First-principles data

orthorhombic Cu2 O3 Sr1 (Cmmm, No. 65) (under 5 GPa pressure) was studied in hybrid DFT (HSE06), where its computed E$_{gap}$ equals 0.00 eV.
Within DFT (r2SCAN), orthorhombic Ra3 Sr1 Te4 (Cmmm, No. 65) is found to have a computed E$_{gap}$ of 2.19 eV.
orthorhombic Ga2 Pt1 Zr1 (Cmcm, No. 63) was studied in hybrid DFT (HSE06), where its computed E$_{gap}$ equals 0.00 eV.
orthorhombic Co2 Ta3 Ti1 (Fmm2, No. 42) was studied in hybrid DFT (HSE06), where its computed E$_{gap}$ equals 0.00 eV.
tetragonal Li1 Ni1 Si2 Y1 (I-4m2, No. 119) was studied in PBEsol+DMFT, where its computed E$_{gap}$ equals 0.00 eV.
Within DFT (r2SCAN), Pb5SnS6 (P-3m1) is found to have a computed E$_{gap}$ of 0.45 eV.
cubic Ba6 Hf1 O8 (Fm-3m, No. 225) was studied in DFT (r2SCAN), where its computed E$_{gap}$ equals 2.80 eV.
tetragonal Hf1 O4 Ta1 (I4$_1$md, No. 109) (same cell size and shape as HfVO$_4$) was studied in hybrid DFT (HSE06) (remark: doubtful: the run may have ended in a false, metastable or unconverged electronic or spin state), where its computed E$_{gap}$ equals 0.00 eV.
Within DD-r²SCANH, orthorhombic ordered Cs$_{0.5}$Rb$_{0.5}$Te (Pmc2$_1$, No. 26) is found to have a computed E$_{gap}$ of 2.31 eV.
Within hybrid DFT (HSE06), MgScCu2 (Fm-3m) (-2% biaxial strain in the (111) plane) is found to have a computed E$_{gap}$ of 0.00 eV.
Within DFT (LDA), B19 TiPd (Pmma, No. 51) (+3.38% [001]/[100] shear strain) is found to have a computed E$_{gap}$ of 0.00 eV.
tetragonal Ag2 Mg1 S4 Sn1 (P-42m, No. 111) ((001) biaxial strain, ε$_∥$ = -3%, ε$_⊥$ = 0) was studied in DFT (PBEsol), where its computed E$_{gap}$ equals 0.52 eV.
Y3InS6 (R3) was studied in hybrid DFT (HSE06), where its computed E$_{gap}$ equals 2.89 eV.
MgPtCu2 (P4/mmm) was studied in hybrid DFT (HSE06), where its computed E$_{gap}$ equals 0.00 eV.
trigonal Cd1 I6 Rh1 Tl1 (P312, No. 149) was studied in r²SCAN+D3(BJ)-ATM+SOC, where its computed E$_{gap}$ equals 0.94 eV.
Within SCAN+rVV10, tetragonal Ba2 O6 Sc1 Ta1 (I4/mmm, No. 139) (same cell size and shape as Ba$_2$YTaO$_6$) is found to have a computed E$_{gap}$ of 3.42 eV. As measured, unstrained Ba2 O6 Sc1 Ta1 (Fm-3m) has a band gap of 4.66 eV (powder, diffuse reflectance).
Within hybrid DFT (HSE06), BaWF6 (P312) is found to have a computed E$_{gap}$ of 0.00 eV.
rhombohedral As2 Ga4 In1 Sb3 (R3m, No. 160) was studied in HISS (remark: doubtful), where its computed E$_{gap}$ equals 0.44 eV.
Within hybrid DFT (HSE06), orthorhombic C4 Si3 Ti1 (Amm2, No. 38) (-1% (001) biaxial strain) is found to have a computed E$_{gap}$ of 2.32 eV.
Within hybrid DFT (HSE06), tetragonal Ag4 La3 Lu1 O4 (I4mm, No. 107) is found to have a computed E$_{gap}$ of 0.00 eV.
Within hybrid DFT (HSE06), rhombohedral Al1 B3 Ga3 N7 (R3m, No. 160) is found to have a computed E$_{gap}$ of 3.99 eV.
β-beryllium oxide (under 2.5 GPa pressure) was studied in hybrid DFT (HSE06), where its computed E$_{gap}$ equals 9.17 eV. Measurements on BeO (wurtzite, P63mc) at ambient pressure find a band gap of 10.6 eV.
Within DD-r²SCANH, rhombohedral In4 O9 Sr3 (R32, No. 155) is found to have a computed E$_{gap}$ of 4.07 eV.
Within optB86b-vdW, orthorhombic Ag2 Al1 Sr2 (Immm, No. 71) is found to have a computed E$_{gap}$ of 0.00 eV.
Within DD-r²SCANH+SOC, orthorhombic As1 Cs1 Zn1 (Cmcm, No. 63) is found to have a computed E$_{gap}$ of 1.15 eV.
Within hybrid DFT (HSE06), orthorhombic C4 Ti3 W1 (Amm2, No. 38) is found to have a computed E$_{gap}$ of 0.00 eV.
LiAu2BiCl6 (R-3) was studied in hybrid DFT (HSE06), where its computed E$_{gap}$ equals 3.41 eV.
Within SOGGA, hexagonal B2 Nb4 Sn1 Te1 (P-6m2, No. 187) is found to have a computed E$_{gap}$ of 0.00 eV.
Within hybrid DFT (HSE06), anduoite (ruthenium diarsenide) ([001] axis strained uniaxially by +3%) is found to have a computed E$_{gap}$ of 0.86 eV. When unstrained RuAs2 (Pnnm) is measured, the band gap is 0.8 eV (powder, 300 K, optical reflectance).
cubic boron arsenide (F-43m, No. 216) was studied in M06-SX, where its computed E$_{gap}$ equals 1.85 eV. In experiments on BAs (F-43m), the band gap is 1.82 eV (cubic (zinc blende), single crystal, 300 K, UV-visible absorption).
Within TASK, hexagonal Au4 Sc1 Sn1 (P6/mmm, No. 191) is found to have a computed E$_{gap}$ of 0.00 eV.
monoclinic C2 Hg1 N2 S2 (P2$_1$/c, No. 14) was studied in rVV10, where its computed E$_{gap}$ equals 2.17 eV.